Simulation summary

At the PET-OMat-S (machine-learned potential) level, MgPd₃Au₃ (space group P6₃/m) shows a ΔE_f of -0.33 eV/atom.

According to MS0, the (100) facet of B₂NP (space group Pmn2₁) (7.2 Å film) has a VBM depth below vacuum of 5.95 eV.

According to vdW-DF3-opt1, a sheet of Hf3TiSe8 (space group R-3m) (1 layer) (remark: doubtful: it includes the strain energy of another functional's geometry) has a ΔE_f of -1.22 eV/atom.

At the LDA level, a two-dimensional structure of ordered HfSe₁.₅Te₀.₅ (space group Pm) (1 layer) (remark: doubtful: it includes the strain energy of another functional's geometry) shows a ΔE_f of -1.13 eV/atom.

According to HSE06, the (112̄0) facet of InAsF₆ (space group R3̄) (3.8 Å film) has an EA of 3.08 eV.

According to MACE-MPA-0 (machine-learned potential), neutral antisite Al on the Ag sublattice (AlAg) (site 1 of 2) in Ag₄Al₃ (space group R3) (28-atom cell, Ag-rich) has an energy of formation of 0.24 eV.

At the vdW-DF-cx level, the (010) facet of Ru₂CoNiGe₄ (space group Cm) (9.3 Å film) shows a computed bandgap of 0.00 eV.

At the r2SCAN level, substitutional Bi on the Te site (BiTe) (next to 2 Ge, 3 In and 1 Sn) in In₂SnGeTe₄ (space group P2/m) (6.25% Bi) shows an a of 7.577 Å, a b of 4.388 Å, a c-axis length of 7.601 Å, a mean distance between the dopant and its 6 nearest neighbours of 3.091 Å and a lattice volume change on a per-atom basis of 0.051 %.

According to LDA, the (110) facet of LiScPdSn (space group F4̄3m) (4.6 Å film) (remark: doubtful: it includes the strain energy of another functional's geometry) has an E_surf of 1.47 J m-2.

According to r2SCAN, the (100) facet of Ta₄Cr (space group I4/m) (10.8 Å film) has a density of states N(E) averaged over approximately E_F ± 0.2 eV of 1.050 states/eV per atom.

According to r2SCAN, a neutral Ge monovacancy (VGe) (site 3 of 10) in Ge₁₀Si₃C₃ (space group P3m1) (48-atom cell) (remark: doubtful: a label or description may not fit the structure that was computed) has a density of states N(E) averaged over approximately E_F ± 0.4 eV of 0.154 states/eV per atom.

According to HSE06, substitutional In on the Ga site (InGa) in tetragonal AgGaS₂ (1 in 8) has a computed width of the largest electronic gap close to E_F of 2.124 eV and a computed highest occupied to lowest unoccupied eigenvalue gap of 2.124 eV. Measurements on undoped AgGaS2 (I-42d) find a band gap of 2.73 eV.

At the r2SCAN+SOC level, Sn₄Cd₂Te₃S₃ (space group Amm2) shows a density of states N(E) averaged over approximately E_F ± 0.4 eV of 0.136 states/eV per atom.

According to HISS, a neutral Si monovacancy (VSi) (site 6 of 13) in Ge₂Si₁₃C (space group Cm) (32-atom cell) has a density of states N(E) averaged over approximately E_F ± 0.4 eV of 0.121 states/eV per atom.

At the HSE06 level, a neutral Na interstitial (Naᵢ) in KNaAu₂Se₂ (space group Amm2) (24-atom cell, from the pure elements) (remark: doubtful: it includes the strain energy of another functional's geometry) shows an energy of formation of 1.10 eV.

According to r2SCAN50, substitutional Sn on the Mg site (SnMg) in zinc-blende MgSe (space group F4̄3m) (1 in 27) has a computed width of the largest electronic gap close to E_F of 4.033 eV and a computed highest occupied to lowest unoccupied eigenvalue gap of 4.033 eV. Experiment gives undoped MgSe (zinc blende, F-43m) a band gap of 4.05 eV (300 K).